First-principles data

Calculations on an O dopant on a F site (site 1 of 6) in orthorhombic Ag2ScMgF7 (Imm2) (1 in every 28 substituted) with DD-RSH-CAM yield a computed largest energy gap near the Fermi level of 6.045 eV, a computed ε(lowest unoccupied) − ε(highest occupied) of 6.045 eV, a net spin magnetization integrated over the cell of 1 μ_B and a maximum spin magnetic moment on a single atom of 0.759 μ_B. Calculations on tetragonal Sn3GaSc2 (I4_1/amd) with r²SCAN yield a V/N of 22.1 Å³ per atom. Calculations on a Cd dopant on a Ta site in tetragonal CoTa2 (I4/mcm) (1 in every 16 substituted) with HSE06 yield a substitution energy of 1.58 eV. With HSE06, we obtain for a Sn dopant on a Ge site (site 2 of 4) in orthorhombic V5Ta5Ge6 (Amm2) (1 in every 12 substituted) a N(E) within ~0.4 eV of E_F of 0.416 states/eV per atom. With EV93, we obtain for tetragonal Ce5Si3 (I4/mcm) a maximum spin magnetic moment on a single atom of 0.898 μ_B. With r²SCAN, we obtain for a Tl dopant on a Sn site in monoclinic Sn2La5O12 (C2/m) (1 in every 4 substituted) a unit-cell parameter a of 13.09 Å, a lattice constant b of 6.268 Å, a lattice constant c of 7.775 Å, an average distance from the dopant site to its 6 nearest neighbors of 2.214 Å and a per-atom volume change ΔV/V_0 of 0.992 %. With r2SCAN-L, we obtain for a Bi dopant on a Mg site in chalcopyrite magnesium silicon arsenide (1 in every 16 substituted) (remark: doubtful: it includes the strain energy of another functional's geometry) a substitution energy of 3.10 eV. Calculations on an O dopant on a Cl site in trigonal BiCoTlCl6 (P312) (1 in every 18 substituted) with PBEsol yield a net spin magnetization integrated over the cell of 10 μ_B and a maximum spin magnetic moment on a single atom of 2.532 μ_B. With OFR2, we obtain for a neutral Sc-on-Pt antisite (site 2 of 4) in Ca2ScPt7P3 (I-4m2) (26-atom cell, from the pure elements) (remark: doubtful: it includes the strain energy of another functional's geometry) a defect formation energy of 0.56 eV. Calculations on neutral Ga on the Mg site (next to 4 Ga and 8 Mg) in tetragonal SnGaMg6 (P4/mmm) (32-atom cell, chemical potentials of the pure elements) with r2SCAN+SOC yield a defect formation energy of -0.09 eV. Calculations on Ba2Sc2CuAgSe6 (Pm) with HSE06 yield a mixing enthalpy with respect to P21/m BaScCuSe3 and P21/m BaScAgSe3 of 6.592 meV/atom. With HSE06, we obtain for Cu2ZnGeS2Se2 (Fmm2) a computed largest energy gap near the Fermi level of 1.200 eV and a computed ε(lowest unoccupied) − ε(highest occupied) of 1.200 eV. Measurements on Cu2ZnGeS2Se2 (alloy, I-4) find a band gap of 1.69 eV (film, external quantum efficiency edge). With PET-MAD-S 1.6 (machine-learned potential), we obtain for TaAl (P63/mmc) a ΔH_f of -0.25 eV/atom. In experiments on TaAl (phase not stated), the formation enthalpy is -19.2 kcal/mol, or -0.416 eV/atom (298 K). With r²SCAN, we obtain for the neutral Li interstitial in monoclinic Fr2GeAs2 (C2/c) (simulation box of 30 atoms) a largest displacement magnitude among host-lattice atoms of 0.558 Å. With r2SCAN+SOC, we obtain for a (1 0 0) slab of tetragonal Zn2AuMg (I-4m2) (12.2 Å thick layer) (remark: doubtful: it includes the strain energy of another functional's geometry) a γ_surf of 1.02 J/m^2. With PET-OMAD-S (machine-learned potential), we obtain for a N dopant on a C site in tetragonal Si7C (I-42m) (1 in every 8 substituted) a substitution energy of -0.53 eV. With vdW-DF3-opt1, we obtain for a (1 1 0) slab of tetragonal AuPt3 (P4/mmm) (7.9 Å thick layer) (remark: doubtful: it includes the strain energy of another functional's geometry) a γ_surf of 2.02 J/m^2. With r²SCAN, we obtain for a (1 0 0) slab of tetragonal gallium antimonide (I-4m2) (8.2 Å thick layer) a computed band-gap energy of 0.00 eV. Experiment gives bulk GaSb (F-43m) a band gap of 0.8 eV (80 K, optical absorption edge). Calculations on rhombohedral Ag3Ti3S8 (R-3m) with rev-vdW-DF2 yield a N(E) within ~0.4 eV of E_F of 0.367 states/eV per atom. Calculations on In substituting for Si (site 4 of 4) in Sn2GeSi2 (Imm2) (25% In) with SCAN yield a N(E) within ~0.4 eV of E_F of 0.173 states/eV per atom. With r²SCAN, we obtain for a W dopant on a Hf site in orthorhombic TaZrHf2Si2 (Fmm2) (1 in every 12 substituted) a N(E) within ~0.4 eV of E_F of 0.433 states/eV per atom. Calculations on rhombohedral AuPd2Ca4 (R-3m) with HSE06 yield a N(E) within ~0.4 eV of E_F of 0.401 states/eV per atom. Calculations on the (100) surface of Ga2AlP3 (C2) (11.6 Å film) with HSE06@PBE yield a CBM depth below vacuum of 3.98 eV. With LDA, we obtain for a two-dimensional crystal of hexagonal molybdenum ditelluride (P-6m2) (number of layers: 1) a cleavage energy of 0.18 J/m^2.